DFT results

formula & space group & system & theory & IP [eV] & measured \\
\hline
BaZrO3 & I4/mcm & (100) surface, 9.0 Å film & r2SCAN+D3(BJ)-ATM & 6.12 & - \\
InGa2PAs2 & Imm2, #44 & (100)-oriented surface, 6.1 Å thin film & PBEsol & 5.03 & - \\
quartz (silicon(IV) oxide) & P3221, #154 & (0001)-oriented surface, 9.1 Å thin film & r²SCAN & 8.70 & SiO2 (amorphous): ionisation energy = 9.4 eV \\
2H-tungsten(IV) telluride & - & two-dimensional structure, 3-layer & LDA & 4.73 & - \\
ScTlS2 & P63/mmc, #194 & (11-20)-oriented surface, 3.7 Å thin film & r²SCAN & 6.03 & - \\
AlSb & F-43m & (110) surface, 6.6 Å film & r²SCAN & 5.16 & ionisation energy = 5.22 eV ((110) face) \\
diamond-cubic germanium & Fd-3m, #227 & (001)-oriented surface, 5.7 Å slab, dangling bonds saturated with H & LDA & 4.90 & - \\
yttrium monoaluminate & R-3c, #167 & (11-20)-oriented surface, 10.6 Å thin film & r²SCAN & 6.79 & - \\